WC gives AgCuPdSn in F$\bar{4}$3m a ΔH$_f$ of -0.15 eV atom⁻¹.
DFT-PBE predicts that Al4P2AsSb in R3m (on the lattice of Ga4P2AsSb) (remark: without LO-TO splitting) has a highest Γ-point phonon frequency of 433 cm⁻¹.
PET-OMAD-S (machine-learned potential) gives AgAl in P213 a volume per atom of 16.3 Å3/atom. In experiments on AgAl (R-3m), the volume is 17.18 Å³/atom (diffraction).
DFT-PBE predicts that Li2ScTaS4 in P2/m (on the lattice of Li2ScTaSe4) has an avg. NN distance r$_{NN}$ of 2.629 Å and an average nearest-neighbor distance at the 6-coordinate S site of 2.699 Å.